Computed values

Formula, Symmetry, Theory, Result, experimental value
Zr4Cu3As8, P-42m, r2SCAN meta-GGA, modulus of rigidity (G) 58 GPa; E-modulus 149 GPa, -
DyCu2Ge2, I4/mmm, r2SCAN meta-GGA, E_f -0.56 eV/atom, -
anti-bixbyite Mg3Sb2, -, r²SCAN+rVV10, modulus of rigidity (G) 21 GPa; E-modulus 55 GPa, "Mg3Sb2 (P-3m1): shear modulus = 15.7 GPa (resonant ultrasound spectroscopy), Young's modulus = 41 GPa (approximate value)"
Mg4ZnO5, I4/m, r2SCAN meta-GGA, ρ 4.30 g cm⁻³; energy above the lowest-energy combination of other phases 17 meV/atom; E_coh 4.94 eV/atom, -